Computed values

DFT-PBEsol predicts that trigonal Ni₂Pt₇ (P3̄1m, trigonal) (spins alternating (0001) planes) has a calculated band gap Eg of 0.0 eV. DFT-r2SCAN gives MgNb2O6 (P-31m) (on the lattice of MgV2O6) (remark: doubtful) a me* of 1.43 m₀. MACE-MPA-0 (machine-learned potential) gives orthorhombic AsCMo₂ (Pmm2, orthorhombic) (remark: doubtful: it relaxed to a cell whose proportions differ from the given one's by over 8%; without LO-TO splitting) a maximum zone-center phonon frequency (no LO-TO splitting) of 521 1/cm. BEEF-vdW predicts that La2Ir5PtCd (Cm) (at 10 GPa) has an electronic density of states near the Fermi level (within about 0.2 eV) of 0.908 states/eV per atom. DFT-PBEsol gives cubic tin(IV) oxide (SnO₂) (Fd3̄m, cubic) (-3.6% uniaxial strain along [110]) a calculated direct band gap of 1.904 eV. As measured, unstrained SnO2 (P42/mnm) has a band gap of 3.54 eV. DFT-r2SCAN gives tetragonal lutetium(III) phosphate (LuPO₄) (I4₁/amd, tetragonal) (on the lattice of LuSbO4) a calculated band gap Eg of 4.9 eV. rev-vdW-DF2 predicts that triclinic C₆H₁₄F₂N₂O₁₀Sn₂ (P1̄, triclinic) (at 3 GPa) has a hole effective mass (harmonic mean over directions) of 2.082 m₀. r2SCAN-L predicts that Co (Im-3m) has a calculated band gap Eg of 0.0 eV. In experiments on Co (phase not stated), the band gap is 0 eV (a metal, no gap). DFT-HSE06 predicts that L1₂-ordered AgPt₃ (+2.25% uniaxial strain along [111]) has a calculated band gap Eg of 0.0 eV. DFT-HSE06 gives rhombohedral KLiPTl (R3m, rhombohedral) a calculated band gap Eg of 1.3 eV. HISS gives Co2PtCu (P4mm) an electronic density of states near the Fermi level (within about 0.2 eV) of 0.353 states/eV per atom, a spin polarisation of the electronic states near the Fermi level of -41.89 % and a largest local magnetic moment (spin contribution) of 2.197 μB. PET-OMat-S (machine-learned potential) predicts that tetragonal Co₃Ni₄ (I4/mmm, tetragonal) (+1.6% uniaxial strain along [001]) has an average volume per atom of 11 Å³/atom. DFT-HSE06 gives Cr3C2 (Pnma) an electronic density of states near the Fermi level (within about 0.4 eV) of 0.381 states/eV per atom. mBJ gives orthorhombic ordered Ga₀.₄Al₀.₆N (Imm2, orthorhombic) a calculated band gap Eg of 4.2 eV. Experiment gives Ga0.4Al0.6N (alloy, wurtzite, P63mc) a band gap of 4.72 eV (film, 295 K, optical transmission). LAK predicts that hexagonal Al₃Hf₂Zr₂ (P6/mmm, hexagonal) has an electronic density of states near the Fermi level (within about 0.2 eV) of 0.428 states/eV per atom. DD-r2SCANH predicts that trigonal BiI₆MgNa (P312, trigonal) has a calculated band gap Eg of 3.9 eV.